DFT results

Compound & Space group & Functional & Remark & Volume per atom [A^3/atom] & measured \\
\hline
CuFeS2 & I-42d & OFR2 & - & 17.4 & volume 18.22 Å³/atom (diffraction) \\
orthorhombic Ag$_8$SiS$_6$ & - & vdW-DF-cx & it relaxed far from the starting structure & 19.0 & volume 19.59 Å³/atom (diffraction) \\
WOF$_4$ & #2 & PBE & it relaxed far from the starting structure & 20.0 & WOF4 (C2/m): volume 14.86 Å³/atom (diffraction) \\
ZnGa$_2$O$_4$ spinel & - & LAK & - & 10.6 & - \\
CoFe$_2$O$_4$ & #74 & PBE+U & - & 10.9 & - \\
beta-Na$_2$S$_2$ & #194 & vdW-DF2 & - & 23.0 & Na2S2 (R-3m): volume 26.23 Å³/atom (diffraction) \\
perovskite KCuF3 & I4/mcm & r2SCAN+D4 & - & 13.2 & volume 13.48 Å³/atom (diffraction) \\
matlockite-type SrClF & P4/nmm & HSEsol & - & 19.1 & volume 19.74 Å³/atom (diffraction) \\
IrSn2 & Fm-3m & PBEsol & - & 21.3 & volume 21.22 Å³/atom (diffraction) \\
Cr$_2$N & #162 & SCAN & - & 10.1 & volume 9.97 Å³/atom (diffraction) \\
CsTmZnTe$_3$ & #63 & rev-vdW-DF2 & - & 35.0 & volume 34.86 Å³/atom (153 K, diffraction) \\
calomel (HgCl) & - & RPBE & it relaxed far from the starting structure & 45.0 & volume 27.35 Å³/atom (diffraction) \\